Simulation summary

[PET-OMat-S (machine-learned potential)] Al3In5AsPSb6 [Pm, No. 6]: Hill shear modulus = 23.00 GPa, polycrystalline Young's modulus (Hill) = 58.74 GPa, largest normal-mode wavenumber at the simulation cell's Brillouin-zone center = 351.9 1/cm, ΔE_mix vs. Pm In5Al3As2Sb6 and Pm In5Al3P2Sb6 = 1.302 meV atom⁻¹, VRH Poisson's ratio = 0.277, Vickers hardness predicted by an empirical model = 3.472 GPa
[PET-OMAD-S (machine-learned potential)] ordered Hf0.2Ti0.8N [R-3m, No. 166]: Hill shear modulus = 158.4 GPa, polycrystalline Young's modulus (Hill) = 395.8 GPa, C11 = 456.3 GPa, C12 = 133.9 GPa, C13 = 190.1 GPa, C33 = 426.8 GPa; vs experiment: Hf0.2Ti0.8N (alloy, Fm-3m): Young's modulus = 447 GPa (film, Berkovich nanoindentation)
[PET-OMAD-S (machine-learned potential)] Al4PAs3 [Pmm2]: Hill shear modulus = 37.19 GPa, polycrystalline Young's modulus (Hill) = 94.94 GPa, largest normal-mode wavenumber at the simulation cell's Brillouin-zone center = 409.0 1/cm, VRH Poisson's ratio = 0.277, Vickers hardness predicted by an empirical model = 5.615 GPa, longitudinal wave speed c_L in a polycrystal = 5.956 km/s
[MACE-MPA-0 (machine-learned potential)] YLu3Hf8Zr4 [P-6m2]: Hill shear modulus = 39.81 GPa, polycrystalline Young's modulus (Hill) = 102.1 GPa, C11 = 137.7 GPa, C12 = 64.65 GPa, C13 = 42.42 GPa, C33 = 130.4 GPa
[SevenNet-l3i5 (machine-learned potential)] Ba6SiGeO10 [I-42m]: Hill shear modulus = 33.85 GPa, polycrystalline Young's modulus (Hill) = 87.15 GPa, largest normal-mode wavenumber at the simulation cell's Brillouin-zone center = 831.5 1/cm, ΔE_mix vs. I4/mcm Ba3SiO5 and I4/mcm Ba3GeO5 = 2.792 meV atom⁻¹, VRH Poisson's ratio = 0.287, longitudinal wave speed c_L in a polycrystal = 4.482 km/s
[PET-OMAD-S (machine-learned potential)] In4B2As5P [P1, No. 1]: Hill shear modulus = 36.68 GPa, polycrystalline Young's modulus (Hill) = 93.88 GPa, largest normal-mode wavenumber at the simulation cell's Brillouin-zone center = 666.0 1/cm, ΔE_mix vs. Imm2 In2BAs3 and Imm2 In2BP3 = -5.797 meV atom⁻¹
[MACE-MPA-0 (machine-learned potential)] IrNi5Pd2Si8 [Cm, No. 8]: Hill shear modulus = 71.24 GPa, polycrystalline Young's modulus (Hill) = 186.4 GPa, largest normal-mode wavenumber at the simulation cell's Brillouin-zone center = 378.0 1/cm, ΔE_mix vs. Pm PdNi3Si4 and Pm PdIr3Si4 = 1.952 meV atom⁻¹
[PET-OMAD-S (machine-learned potential)] ordered Hf0.5Zr0.5N [P4/mmm, No. 123]: Hill shear modulus = 145.6 GPa, polycrystalline Young's modulus (Hill) = 366.9 GPa, C11 = 437.1 GPa, C12 = 224.8 GPa, C13 = 101.7 GPa, C33 = 564.8 GPa
[rigid-ion Morse (force field)] TiSiO4 [Pmc21, No. 26]: Hill shear modulus = 30.14 GPa, polycrystalline Young's modulus (Hill) = 63.56 GPa, VRH Poisson's ratio = 0.055, longitudinal wave speed c_L in a polycrystal = 5.607 km/s, v_t (polycrystal) = 3.849 km/s, Debye temperature from elastic constants = 467.3 K
[PBEsol+D3(BJ)] α-Al2O3 [R-3c]: Hill shear modulus = 158.6 GPa, polycrystalline Young's modulus (Hill) = 390.6 GPa, C11 = 464.7 GPa, C12 = 151.0 GPa, C13 = 121.9 GPa, C33 = 466.5 GPa; vs experiment: shear modulus = 162 GPa (α (corundum), ceramic, 99.9% pure), Young's modulus = 386 GPa (α (corundum), ceramic, 99.9% pure), C11 = 495 GPa (sapphire (corundum), 298 K), C12 = 162.8 GPa (trigonal (rhombohedral), single crystal), C13 = 114.7 GPa (sapphire, single crystal, 298 K, pulse-echo and cw resonance), C33 = 492 GPa (sapphire, single crystal)
[PBE] ScLaO3 [P21/m, No. 11]: Hill shear modulus = 40.09 GPa, polycrystalline Young's modulus (Hill) = 103.9 GPa, largest normal-mode wavenumber at the simulation cell's Brillouin-zone center = 592.2 1/cm, VRH Poisson's ratio = 0.296, longitudinal wave speed c_L in a polycrystal = 5.404 km/s, v_t (polycrystal) = 2.908 km/s
[PET-OMat-S (machine-learned potential)] Fe2PtNi [Pmmm]: Hill shear modulus = 84.33 GPa, polycrystalline Young's modulus (Hill) = 218.4 GPa, VRH Poisson's ratio = 0.295, longitudinal wave speed c_L in a polycrystal = 4.918 km/s, v_t (polycrystal) = 2.653 km/s, Debye temperature from elastic constants = 378.3 K